Simulation summary

* LaGdGa$_{2}$Al$_{6}$ in Amm2: DFT (r2SCAN) calculated band gap 0.00 eV
* Ca$_{2}$PdZnP$_{2}$ in P$\bar{6}$m2: rVV10 calculated band gap 0.00 eV
* ordered Zr$_{0.25}$Ti$_{1.75}$N in Imm2: DFT (PBEsol) calculated band gap 0.00 eV
* HfCoZn in Cmcm, +1.5% uniaxial strain parallel to [100]: rev-vdW-DF2 calculated band gap 0.00 eV
* HgIn4Sb4S in R3m: HSE12 calculated band gap 0.37 eV
* antiperovskite Sr$_{3}$SnO in Pm$\bar{3}$m, -0.8% uniaxial strain parallel to [001]: AM05 calculated band gap 0.00 eV
* Sn$_{3}$Si$_{4}$ in R$\bar{3}$m: hybrid DFT (HSE06) (remark: doubtful) calculated band gap 0.21 eV
* Cu$_{2}$InGaS$_{4}$ in I$\bar{4}$: hybrid DFT (HSE06) calculated band gap 2.76 eV
* CaAl$_{2}$B$_{2}$O$_{7}$ in R32, P = 4 GPa: HSEsol calculated band gap 6.55 eV
* chalcopyrite ZnGeN$_{2}$: evGW0@r2SCAN calculated band gap 3.17 eV; vs expt.: ZnGeN2 (beta-NaFeO2-type orthorhombic, Pna21): band gap 3.4 eV (powder, UV-vis diffuse reflectance)
* Ti$_{2}$NSb in P6$_{3}$/mmc: MS2 calculated band gap 0.00 eV
* B8 AlP: hybrid DFT (HSE06) calculated band gap 0.00 eV; vs expt.: AlP (phase not stated): band gap 2.45 eV (approximate)
* low-pressure Mg$_{3}$BN$_{3}$, +1.5% (0001) biaxial strain, out-of-plane dimension fixed: MS1 calculated band gap 1.72 eV
* Y2Sc6C in Fm-3m: hybrid DFT (HSE06) calculated band gap 0.00 eV
* AgCd2InSe4 in I-42m: B3PW91 calculated band gap 1.43 eV
* Ag6S2Se in I4/mmm: OFR2 calculated band gap 0.00 eV
* CaMg$_{2}$NAs in P4/mmm: MN15 calculated band gap 2.29 eV
* Mg4ZnCdS6 in C2/m, at 10 GPa: hybrid DFT (HSE06) calculated band gap 2.78 eV
* rock-salt GaN in Fm$\bar{3}$m: hybrid DFT (HSE06) calculated band gap 1.94 eV; vs expt.: GaN (P63mc): band gap 3.4 eV (bulk)
* Ti4CP2N in P-3m1: hybrid DFT (HSE06) calculated band gap 0.00 eV
* NiPtGe in F$\bar{4}$3m: PBEsol+SOC calculated band gap 0.00 eV
* Nb3B4 in Immm: HISS calculated band gap 0.00 eV; vs expt.: band gap 0 eV (metallic, no gap)
* CaYPt$_{2}$ in Fm$\bar{3}$m: HSE12s+SOC calculated band gap 0.00 eV
* LiBiOSe in P4/nmm: DFT-LDA calculated band gap 1.17 eV